DFT results

| formula | symmetry | case | functional | remark | result | expt. |
|---|---|---|---|---|---|---|
| orthorhombic Sc2ZrSiO7 | Cmc21 | - | rigid-ion Morse (force field) | without LO-TO splitting | top optical phonon 1084 cm⁻¹ | - |
| monoclinic CuZn2Mn9O16 | C2 | - | PBE+U | - | lattice constant a 8.288 Å; lattice constant b 8.232 Å; lattice constant c 9.331 Å; β of the conventional cell 90.10 ° | - |
| TiOCl | - | sheet, -1.2% biaxial strain in its plane | PBEsol | - | work function 5.16 eV | - |
| titanium dioxide-II | - | biaxial ε_∥ = -2%, (100) plane | GFN1-xTB (tight binding) | doubtful: the result may have an error that comes from the set-up or the analysis | mean electron mass 2.59 electron masses | unstrained TiO2 (anatase, I41/amd): electron mass = 1 m_e (approximate) |
| trigonal Ga2NSb | P3m1 | - | LDA | - | mean Fermi velocity 4.900 10⁵ m/s | - |
| ZnInAlO4 | Imma | -4.5% uniaxial strain along [010] | PBEsol | - | volume 10.9 Å³ per atom | - |
| trigonal ZrNbN2 | P3m1 | - | WC | - | volume 14.0 Å³ per atom | - |
| alpha-tin monoxide | - | +3.6% biaxial (001) strain at constant perpendicular cell length | PBE+D3(BJ) | without LO-TO splitting | top optical phonon 386 cm⁻¹ | - |
| zinc telluride (ZnTe) | - | biaxial ε_∥ = +1%, (111) plane | GW (G0W0 from PBE) | - | calculated smallest direct gap 1.809 eV | unstrained ZnTe (F-43m): band gap = 2.26 eV |
| hexagonal CoMn | P-6m2 | - | LDA | doubtful | density of states within about 0.2 eV of the Fermi level 1.355 states/eV per atom; mean Fermi velocity 3.079 10⁵ m/s | - |
| trigonal Y3ScIn4Ga4N12 | P3m1 | - | PBEsol | - | energy of formation -0.56 eV per atom | - |
| orthorhombic Co2Ni2SbAs3 | Pmm2 | P = 20 GPa | PBEsol | - | density of states within about 0.2 eV of the Fermi level 0.527 states/eV per atom | - |